We ran PET-OMat-S (machine-learned potential) on RbLiTlSb (R3m, #160) and found that its bulk modulus is 15 GPa.
When TiAgF6 (P-1, #2) is calculated with HSE06, the volume is 15.7 Å³ per atom. Experiment gives it a volume of 14.10 Å³/atom (diffraction).
When B11 TiAg (P4/nmm, #129) (ε_[110] = +2.4%, uniaxial) is calculated with HISS (remark: without LO-TO splitting), the highest zone-center phonon frequency is 325 cm⁻¹.
When RbBaSbCl6 (P312, #149) is calculated with PET-OMAD-S+D3(BJ) (machine-learned potential) (remark: doubtful: it relaxed to a cell whose proportions differ from the given one's by over 8%), the shear modulus (Hill average) is 3.97 GPa, the Young's modulus (Hill average) is 10.99 GPa, the elastic constant C11 is 29.45 GPa, the elastic constant C12 is 21.15 GPa, the elastic constant C13 is 12.20 GPa and the elastic constant C33 is 13.01 GPa.
We ran r²SCAN on LaLuNb2S8 (I-4, #82) (remark: doubtful: the cell and its end members may not have kept one structure) and found that its energy of mixing from LaNbS4 and LuNbS4 in the I41/a structure is 10.41 meV/atom.
When ScPdAg (I4mm) is calculated with r²SCAN, the volume is 17.6 Å³ per atom.
We ran r²SCAN on MgGeP2O8 (C2/m) (-2% uniaxial strain along [001]) and found that its longest distance from Mg to its first shell of neighbours is 2.180 Å and its mean transverse strain is 0.221 %.
When ZrMoTi2Si4 (Pm) is calculated with AM05, the volume is 15.0 Å³ per atom.